DFT results

Q: What does MN15-L give for α-N4Si3?
A: The calculated band gap E_g is 5.4 eV.
Experimentally, N4Si3 (P31c) has an optical gap of 5.6 eV (powder, diffuse reflectance edge).

Task: estimate the hybrid DFT (HSE06) result for tetragonal LiScSe4Zn2 (space group I-42m, no. 121).
Answer: calculated band gap E_g 3.2 eV

Q: What does DFT-PBEsol give for monoclinic GeIn2O7Si (space group P21, no. 4)?
A: The calculated band gap E_g is 2.3 eV.

Q: What does HSE06+D3 give for monoclinic Br3Rh (space group C2/m, no. 12) (pressure: 2 GPa)?
A: The calculated band gap E_g is 2.5 eV.